| Crystal | Space group | Case | Theory | Remark | Result | lab value |
|---|---|---|---|---|---|---|
| Y2FeCo3B4 | C222 | - | PET-OMAD-S (machine-learned potential) | - | cell volume per atom 11.5 Å³/atom | - |
| TiCrMoN3 | P3m1 | at 6 GPa | PBEsol | - | magnetic moment per atom 0.33 μB per atom | - |
| palladium yttrium aluminum iodide (Pd<sub>3</sub>Y<sub>2</sub>AlI<sub>2</sub>) | I-4m2, tetragonal | - | PBE+D3(BJ) | - | calculated density 6.430 g/cm3; average nearest-neighbour interatomic distance 2.826 Å; a 3.993 Å; lattice constant c 25.20 Å; mean bond length between the Y site and its 10 nearest neighbours 3.068 Å | - |
| delafossite CuRhO<sub>2</sub> | R-3m, rhombohedral | biaxial ε<sub>∥</sub> = +1.2%, (0001) plane | PBE | - | energy relative to the unstrained structure 1.948 meV/atom; mean in-plane stress σ<sub>∥</sub> (positive = tensile) 2.378 GPa | - |
| iron tantalum oxide (FeTaO<sub>4</sub>) | Cmm2, orthorhombic | - | LDA+U | not the ground state | magnetic moment per atom 0.83 μB per atom | - |
| lanthanum boride (LaB<sub>6</sub>) | Pm-3m, cubic | - | PBEsol | - | a 4.131 Å; calculated density 4.800 g/cm3; average nearest-neighbour interatomic distance 1.847 Å; d<sub>min</sub>(B–first shell) 1.649 Å; distance from B to its farthest first-shell neighbor 1.755 Å | a = 4.156 Å (cubic hexaboride), density 4.73 g/cm³ |
| hexagonal close-packed Ni | - | - | LDA | - | N(E) within ~0.2 eV of E<sub>F</sub> 1.898 states/eV per atom; spin polarization around the Fermi energy -82.41 %; max. atomic spin moment m<sub>s</sub> 0.658 μB; E − E<sub>fcc</sub> 28.16 meV/atom | Ni (Fm-3m): ordered moment 0.6 μB (for Ni, reduced to saturation at 0 K) |
| Ag3 Br2 Cl1 | P-6m2, hexagonal | - | PBEsol | without LO-TO splitting | top zone-centre optical mode 165 cm-1 | - |
| ordered Mg<sub>0.25</sub>Zn<sub>0.75</sub>O | I-42m, tetragonal | biaxial ε<sub>∥</sub> = -1.2%, (001) plane | rigid-ion Morse (force field) | - | energy relative to the unstrained structure 0.845 meV/atom; mean in-plane stress σ<sub>∥</sub> (positive = tensile) -0.987 GPa | - |
| Ca1 Cu1 O1 S1 | Pmmm, orthorhombic | - | PBE | - | a 3.695 Å; cell length b 4.061 Å; lattice constant c 4.474 Å; calculated density 3.752 g/cm3; average nearest-neighbour interatomic distance 2.261 Å; d<sub>min</sub>(Cu–first shell) 2.030 Å | - |
| Bi1 Sb3 Se2 Te4 | Cm, monoclinic | +1.5% axial strain in the [010] direction | HSE06@PBE | doubtful: the step to a band edge, which was taken from another method's bands, may not hold here | calculated energy band gap 0.00 eV | - |
| ordered In<sub>0.375</sub>Ga<sub>0.625</sub>Se | - | free-standing 2D crystal | PBE | - | calculated energy band gap 1.96 eV | - |
| BaCaHfZrO6 | I-4 | +1% biaxial strain in the (100) plane, other dimensions held | r2SCAN | - | electron band mass 1.17 m₀ | - |
| ordered Ge<sub>0.75</sub>Si<sub>0.25</sub>O<sub>2</sub> | P2, monoclinic | - | PBE | - | calculated energy band gap 2.16 eV | - |
| Au1 C2 O6 V1 | R-3, rhombohedral | - | MACE-MPA-0 (machine-learned potential) | doubtful: it relaxed to a cell whose proportions differ from the given one's by over 8% | elastic stiffness c11 128.4 GPa; elastic stiffness c12 83.88 GPa; elastic stiffness c13 60.91 GPa; elastic stiffness c33 69.84 GPa; elastic stiffness c44 -13.25 GPa | - |
| 4H-Si | - | - | PBE | without LO-TO splitting | top zone-centre optical mode 500 cm-1 | Si (diamond, Fd-3m): highest zone-centre phonon 521 cm⁻¹ (Raman scattering) |
| strontium titanium oxide (SrTiO<sub>3</sub>) | P4mm, tetragonal | - | HSE06 | - | calculated energy band gap 3.36 eV | SrTiO3 (cubic perovskite, Pm-3m): band gap 3.2 eV |
| barium silver gold phosphide (Ba<sub>2</sub>AgAuP<sub>2</sub>) | P-6m2, hexagonal | - | PBE | - | calculated density 6.687 g/cm3; average nearest-neighbour interatomic distance 2.878 Å; a 4.487 Å; lattice constant c 9.134 Å; mean bond length between the Ba site and its 12 nearest neighbours 3.453 Å | - |
| Janus PtSSe | - | - | LDA | doubtful | N(E) within ~0.2 eV of E<sub>F</sub> 0.176 states/eV per atom | - |
| antiperovskite Sc<sub>3</sub>SnC | - | - | r2SCAN | - | N(E) within ~0.2 eV of E<sub>F</sub> 0.479 states/eV per atom; VRH shear modulus G 87.22 GPa; E<sub>VRH</sub> 205.7 GPa; elastic stiffness c11 233.6 GPa; elastic stiffness c12 43.62 GPa; elastic stiffness c44 82.40 GPa | - |
| O3 Si1 Zn1 | R3m, rhombohedral | - | PBE+D3(BJ) | - | cell volume per atom 10.6 Å³/atom | O3 Si1 Zn1 (C2/c): volume 11.05 Å³/atom (diffraction) |
| YCrO3 | Pnma | - | HSE06 | not the ground state | max. atomic spin moment m<sub>s</sub> 2.854 μB | ordered moment 2.45 μB (for Cr, at 12 K, by neutron diffraction, on a powder) |
| EuHfP2 | R-3m | at 1.5 GPa | LDA+U | doubtful | N(E) within ~0.2 eV of E<sub>F</sub> 0.226 states/eV per atom; spin polarization around the Fermi energy 32.54 % | - |
| ScBN2 | P-6m2 | - | LDA | - | cell volume per atom 10.4 Å³/atom | - |
| ordered Ge<sub>0.75</sub>Si<sub>0.25</sub> | P-4m2, tetragonal | +2% uniaxial deformation along [001], cell otherwise fixed | Tersoff (force field) | - | softest optical mode frequency at q = 0 (negative if unstable) 170.4 cm-1 | - |
| Ge1 O6 Si2 | C2, monoclinic | -0.5% axial strain in the [010] direction | rigid-ion Morse (force field) | - | cell volume per atom 13.7 Å³/atom | - |
| LaPt4In | F-43m | - | MACE-MPA-0 (machine-learned potential) | - | cell volume per atom 19.4 Å³/atom | - |
| Li2 O6 Te1 Zr1 | R3, rhombohedral | - | PBE | - | ε<sub>s</sub> 22.7 | - |
| Ti2W2AlC3 | P3m1 | -2% uniaxial strain along [0001] | revPBE | - | N(E) within ~0.4 eV of E<sub>F</sub> 0.285 states/eV per atom | - |
| beta-InGaO<sub>3</sub> | - | - | MACE-MPA-0 (machine-learned potential) | - | formation energy per atom -1.78 eV per atom | - |
| ordered W<sub>0.5</sub>Mo<sub>0.5</sub>SSe | P3m1, trigonal | biaxial ε<sub>∥</sub> = +4.5%, (0001) plane | rev-vdW-DF2 | - | cell volume per atom 20.7 Å³/atom | - |
| cadmium indium aluminum oxide (CdInAlO<sub>4</sub>) | R3m, rhombohedral | biaxial ε<sub>∥</sub> = -0.75%, (0001) plane | PBEsol | without LO-TO splitting | top zone-centre optical mode 669 cm-1 | - |